Crystal & Symmetry & Method & Result & observed \\
\hline
C11b WSi$_{2}$ & - & DFT-r2SCAN & elastic constant (C11) 452 GPa; elastic constant (C12) 120 GPa; elastic constant (C13) 98.8 GPa; elastic constant (C33) 586 GPa; elastic constant (C44) 220 GPa; elastic constant (C66) 217 GPa & C11 = 442.8 GPa, C12 = 121.7 GPa, C13 = 81 GPa, C33 = 552.3 GPa, C44 = 211.6 GPa, C66 = 217.5 GPa \\
orthorhombic Fe$_{3}$CaO$_{5}$ & Cmcm, #63 & r2SCAN+U & elastic constant (C11) 315 GPa; elastic constant (C12) 104 GPa; elastic constant (C13) 117 GPa; elastic constant (C22) 253 GPa; elastic constant (C23) 122 GPa; elastic constant (C33) 281 GPa & - \\
orthorhombic ordered Cd$_{0.75}$Zn$_{0.25}$O & Pmn2$_{1}$, #31 & DFT-r2SCAN & elastic constant (C44) 21.8 GPa; elastic constant (C55) 22.1 GPa; elastic constant (C66) 19.2 GPa & - \\
Ca5VO6 & C2/m & r2SCAN+U & elastic constant (C46) 10.1 GPa & - \\
monoclinic Ac$_{4}$N$_{2}$Te$_{2}$S & C2/m, #12 & r2SCAN+rVV10 & elastic constant (C44) 21.0 GPa; elastic constant (C55) 25.7 GPa; elastic constant (C66) 38.2 GPa; elastic constant (C15) -0.4 GPa; elastic constant (C25) -5.0 GPa; elastic constant (C35) 2.1 GPa & - \\
C24H20O4PRe & I-4 & r2SCAN+rVV10 & elastic constant (C16) 2.0 GPa & - \\
orthorhombic Ni$_{3}$Mg$_{2}$Si$_{2}$ & Pmma, #51 & DFT-r2SCAN & elastic constant (C11) 160 GPa; elastic constant (C12) 63.4 GPa; elastic constant (C13) 41.1 GPa; elastic constant (C22) 243 GPa; elastic constant (C23) 59.4 GPa; elastic constant (C33) 133 GPa & - \\
tetragonal InSr$_{2}$Ba$_{2}$ & I4/mmm, #139 & DFT-r2SCAN & elastic constant (C11) 25.9 GPa; elastic constant (C12) 8.5 GPa; elastic constant (C13) 9.3 GPa; elastic constant (C33) 16.1 GPa; elastic constant (C44) 9.9 GPa; elastic constant (C66) 9.1 GPa & - \\